AgRb2Br7 (I4/mmm) was studied in DFT-LDA, where its mean atomic volume equals 32.2 A^3/atom.
MgTiAg4 (Cmmm) (+1.5% uniaxial strain along [100]) was studied in EAM (force field), where its mean atomic volume equals 18.4 A^3/atom.
Within SevenNet-0 (machine-learned potential), W6Ta2Ti (P-31m) is found to have a mean atomic volume of 16.6 A^3/atom.
Within GGA-PBEsol, In2Al2NPAs2 (C2) is found to have a mean atomic volume of 20.9 A^3/atom.
Within r2SCAN meta-GGA, TiCa4SiO8 (Cmmm) is found to have a mean atomic volume of 11.5 A^3/atom.
Mg2TiO4 (P4322) was studied in r2SCAN meta-GGA, where its mean atomic volume equals 10.7 A^3/atom.
C16H12O2 (P21) was studied in SevenNet-l3i5+D3(BJ) (machine-learned potential), where its mean atomic volume equals 9.8 A^3/atom.
SiO2 (Ama2) (at 4 GPa) was studied in GGA-PBEsol, where its mean atomic volume equals 13.4 A^3/atom. Measurements on SiO2 (P3221) at ambient pressure find a volume of 12.56 Å³/atom (diffraction).
C10H16N2O3Se4 (C2/c) was studied in SCAN+rVV10, where its mean atomic volume equals 10.7 A^3/atom.
SnHfZrS6 (P3m1) was studied in DFT-LDA, where its mean atomic volume equals 21.1 A^3/atom.
Within r²SCAN+SOC, Heusler SnCuNi2 (+3% uniaxial strain along [110]) is found to have a mean atomic volume of 13.0 A^3/atom. When unstrained SnCuNi2 (Fm-3m) is measured, the volume is 13.05 Å³/atom (diffraction).
Within MACE-MPA-0 (machine-learned potential), SnSi2O6 (C222) is found to have a mean atomic volume of 16.5 A^3/atom.